Simulation summary

compound & symmetry & case & method & remark & cell volume per atom [A^3/atom] & measured \\
\hline
Hf3TaAl2C2 & P-6m2 & - & PBEsol & - & 15.7 & - \\
PtCoBa2N & P4/mmm & - & HSEsol & not the ground state; doubtful & 21.7 & - \\
Zr3MgN & Pm-3m & - & MACE-MPA-0 (machine-learned potential) & - & 18.5 & - \\
Sn3Ag3Y3SrBa2 & Imm2 & under biaxial strain of +1% in the (100) plane & SevenNet-l3i5 (machine-learned potential) & - & 30.1 & - \\
ScTiLa2Se6 & Fm-3m & at a pressure of 1 GPa & PBEsol & - & 24.1 & - \\
CuAlSSe & I212121 & +1% biaxial strain in the (010) plane & HSE06 & - & 20.3 & - \\
AlHg2AuS4 & I-42m & - & r2SCAN & - & 23.4 & - \\
In7GaSe4S4 & P3m1 & at 1 GPa & r2SCAN+D3(BJ) & - & 26.5 & - \\
SnTaZrTe6 & Cm & - & optB88-vdW & - & 32.3 & - \\
MnGeO3 & R32 & - & r2SCAN+rVV10 & not the ground state & 10.2 & MnGeO3 (Pbca): volume 12.20 Å³/atom (diffraction) \\
CuAgCo2 & I-4m2 & - & EAM (force field) & - & 13.1 & - \\
SnLa3N2 & I4/mmm & - & AM05 & - & 24.3 & - \\
Mo2HfSi3C6 & P3m1 & - & r2SCAN & - & 12.0 & - \\
Cd2Ge3O8 & C2/m & uniaxial [100] strain of +2.4% & PBEsol & - & 11.5 & - \\
Co5Ti3 & Cmmm & uniaxial [001] strain of -0.5% & MACE-MPA-0 (machine-learned potential) & - & 12.3 & - \\
InCuPb2O3S & P4/nmm & - & r2SCAN & - & 16.4 & - \\